Simulation summary

Ga1 S6 Y3 (Cmc2<sub>1</sub>, orthorhombic) by r2SCAN (remark: without LO-TO splitting) -> highest zone-center phonon 373 cm⁻¹
Fe2O2(TeO3) (P21/c) by r2SCAN+U (remark: without LO-TO splitting) -> highest zone-center phonon 773 cm⁻¹
La1 Mo1 O4 (P2<sub>1</sub>/c, monoclinic) by r2SCANh (remark: without LO-TO splitting) -> highest zone-center phonon 860 cm⁻¹
In2 P4 Sn1 Zn1 (I-42m, tetragonal) by r2SCAN (remark: without LO-TO splitting) -> highest zone-center phonon 354 cm⁻¹
Ba1 O5 Sr4 (C2/m, monoclinic) by PBE0 (remark: without LO-TO splitting) -> highest zone-center phonon 415 cm⁻¹
La1 Pa1 Se4 (R-3m, rhombohedral) by r2SCANh (remark: without LO-TO splitting) -> highest zone-center phonon 199 cm⁻¹
Ga2 O7 Si2 (P2<sub>1</sub>/c, monoclinic) by r2SCAN (remark: without LO-TO splitting) -> highest zone-center phonon 1196 cm⁻¹
Cl6 Se1 Tl2 (Fm-3m, cubic) by HSEsol (remark: without LO-TO splitting) -> highest zone-center phonon 306 cm⁻¹
Ga1 Ge1 Te1 (R-3m, rhombohedral) by r2SCAN+rVV10 (remark: without LO-TO splitting) -> highest zone-center phonon 297 cm⁻¹; vs lab value: highest zone-centre phonon 296 cm⁻¹ (alpha, trigonal layered, 300 K, Raman scattering)
Ca5 O6 V1 (C2/m, monoclinic) by r2SCAN (remark: without LO-TO splitting) -> highest zone-center phonon 491 cm⁻¹
Ag2 Cd1 S2 Se2 Si1 (C2, monoclinic) by r2SCAN (remark: without LO-TO splitting) -> highest zone-center phonon 493 cm⁻¹
F7 Sr1 Ta1 (P2<sub>1</sub>/m, monoclinic) by r2SCAN0 (remark: without LO-TO splitting) -> highest zone-center phonon 683 cm⁻¹
Li2CdSnS4 (Pmn21) by r2SCAN+rVV10 (remark: without LO-TO splitting) -> highest zone-center phonon 407 cm⁻¹
O8 Pb2 Ti3 (Cm, monoclinic) by r2SCAN (remark: without LO-TO splitting) -> highest zone-center phonon 697 cm⁻¹
CuAu-I GaAlAs<sub>2</sub> by r2SCANh (remark: without LO-TO splitting) -> highest zone-center phonon 379 cm⁻¹
Ge2 In2 O7 (Fd-3m, cubic) by r2SCANh (remark: without LO-TO splitting) -> highest zone-center phonon 838 cm⁻¹
Ca1 O4 Y2 (Fd-3m, cubic) by PBE0 (remark: without LO-TO splitting) -> highest zone-center phonon 565 cm⁻¹
Ag7 F31 Hf6 (R-3, rhombohedral) by r2SCAN0 (remark: without LO-TO splitting) -> highest zone-center phonon 603 cm⁻¹
Al2 O4 Sr1 (C2, monoclinic) by r2SCAN+rVV10 (remark: without LO-TO splitting) -> highest zone-center phonon 926 cm⁻¹
In2 O5 V1 (Pnma, orthorhombic) by r2SCAN+U (remark: without LO-TO splitting) -> highest zone-center phonon 795 cm⁻¹
Na3Sr2TaO6 (C2/m) by PBE0 (remark: without LO-TO splitting) -> highest zone-center phonon 677 cm⁻¹
In3 S6 Sc1 (R3, rhombohedral) by r2SCAN (remark: without LO-TO splitting) -> highest zone-center phonon 337 cm⁻¹
Y3TaO7 (C2221) by r2SCAN (remark: without LO-TO splitting) -> highest zone-center phonon 893 cm⁻¹
Li2 Mg3 Si2 (R3m, rhombohedral) by r2SCANh (remark: without LO-TO splitting) -> highest zone-center phonon 403 cm⁻¹
ilmenite-type MgSnO3 (R-3) by PBE0 (remark: without LO-TO splitting) -> highest zone-center phonon 651 cm⁻¹
B3 Li3 O9 Sb2 (P2<sub>1</sub>/c, monoclinic) by r2SCANh (remark: without LO-TO splitting) -> highest zone-center phonon 1433 cm⁻¹
Mg2SnGeN4 (Pmn21) by r2SCANh (remark: without LO-TO splitting) -> highest zone-center phonon 747 cm⁻¹
O3 Sr1 Zn2 (Cmc2<sub>1</sub>, orthorhombic) by r2SCAN0 (remark: without LO-TO splitting) -> highest zone-center phonon 597 cm⁻¹
Bi3 Sb1 Te6 (R3m, rhombohedral) by r2SCAN+rVV10 (remark: without LO-TO splitting) -> highest zone-center phonon 163 cm⁻¹
Fe1 Gd3 O6 (Cmc2<sub>1</sub>, orthorhombic) by r2SCAN+rVV10 (remark: without LO-TO splitting) -> highest zone-center phonon 656 cm⁻¹
B36 C1 Si9 Sr3 (R3m, rhombohedral) by r2SCAN (remark: without LO-TO splitting) -> highest zone-center phonon 1025 cm⁻¹
α-quartz-type GaAsO<sub>4</sub> by r2SCANh (remark: without LO-TO splitting) -> highest zone-center phonon 983 cm⁻¹